PrAuIn (P-62m): calculated and measured properties

Volume. Calculations give 24.74 Å³/atom with DFT-r2SCAN. In the lab it is 23.93 Å³/atom (diffraction).